Calculated properties

We ran RPBE on kieserite-type FeSO₄·H₂O and found that its incompressibility is 38 GPa. Measurements on it find a bulk modulus of 45 GPa (high-pressure diffraction).